Zn$_2$SSe in P3m1, (0001)-plane biaxial strain: -2.4% by DFT (PBEsol) → electron band mass 0.14 m_0
MgSnO$_2$ in P4mm by PBE+D3(BJ) → density ρ 4.262 g/cm3, average nearest-neighbor distance 2.054 angstrom, length of lattice vector a 3.854 angstrom, c-axis lattice parameter 4.590 angstrom, average of the 4 shortest interatomic distances from the Mg site 2.002 angstrom
AgPt$_7$ in Fm$\bar{3}$m by PET-OMat-S (machine-learned potential) → volume 15.7 Å³ per atom
ZrBr in R-3m, on the lattice of ZrCl by PBE+D3(BJ) (remark: doubtful) → DOS near E$_F$ (about ±0.2 eV) 0.215 states/eV per atom
lithium sulfide in Fm$\bar{3}$m, constrained to the Li$_2$Se lattice by HSE06@PBE → calculated minimum direct energy gap 4.462 eV
ZrNb$_2$N$_3$ in P$\bar{3}$m1 by DFT (PBEsol) → volume 10.9 Å³ per atom
W$_2$MoVS$_8$ in Pmm2 by PBE+D3(BJ) → volume 17.1 Å³ per atom
TaMn2 in P63/mmc, -1.6% biaxial strain in the (0001) plane by DFT (PBEsol) → out-of-plane strain normal to (0001) 1.624 %
InGa3Sb2N6 in P3m1 by DFT (PBE) → DOS near E$_F$ (about ±0.4 eV) 0.184 states/eV per atom
Sr2CuCl4I2 in I4/mmm by r2SCAN+SOC → calculated bandgap 0.00 eV
cubic cesium lead bromide in Pm$\bar{3}$m, external pressure of 2 GPa by HSEsol → calculated bandgap 1.88 eV
Y2ScInN4 in Cm by DFT-LDA → directional harmonic mean hole mass ⟨1/m$_h$*⟩⁻¹ 0.538 m_0
HfO2 in P42/nmc, +3% biaxial strain in the (001) plane by rev-vdW-DF2 → E(ε) − E(0) 35.62 meV atom⁻¹, ⟨σ$_∥$⟩ (tension positive) 16.69 GPa
InBr in Cmcm, +2% uniaxial strain along [100] by GW (G0W0@PBE) → calculated minimum direct energy gap 2.053 eV; vs measured: unstrained InBr (Cmcm): smallest direct gap 2.33 eV (2 K, polarised reflection)
β-silicon carbide by GW (G0W0@PBE) → calculated minimum direct energy gap 5.572 eV; vs measured: smallest direct gap 6.0 eV (cubic, 300 K)
palladium ditelluride in Pa$\bar{3}$ by DFT (PBE) → lowest zone-center optical phonon frequency (negative if imaginary) 47.01 1/cm